| Formula | Space group | System | Method | V/N [Å³ per atom] | experiment |
|---|---|---|---|---|---|
| rock-salt SrO | - | - | DFT (LDA) | 16.2 | volume 17.19 Å³/atom (298 K, diffraction) |
| FeBaSeO6 | P312 | - | r2SCAN+rVV10 | 13.3 | - |
| IrNbTa2 | Ama2 | - | DFT-r2SCAN | 17.0 | - |
| K2NbRuO6 | P4/mmm | - | DFT-r2SCAN | 12.3 | - |
| zinc-blende CdS | - | -2% uniaxial strain along [001] | vdW-DF-cx | 24.9 | unstrained CdS (F-43m): volume 24.81 Å³/atom (diffraction) |
| Mg2Si | Fm-3m | +1% biaxial strain in the (111) plane | DFT-r2SCAN | 21.5 | unstrained Mg2Si (Fm-3m): volume 21.34 Å³/atom (diffraction) |
| Pd7Fe2 | Fmmm | - | MACE-MPA-0 (machine-learned potential) | 14.8 | - |
| InAu5 | R32 | - | DFT-PBEsol | 17.6 | - |
| Li2NaSe9 | Imm2 | - | DFT-HSE06 | 24.4 | - |
| KRb3Sr4Bi3As | I4mm | - | Hartree-Fock+SOC | 50.9 | - |
| V2Ni4Al3Ga3 | I4/mmm | - | PET-OMat-S (machine-learned potential) | 12.8 | - |
| AlPdBaSi2 | I4mm | - | optB88-vdW | 21.4 | - |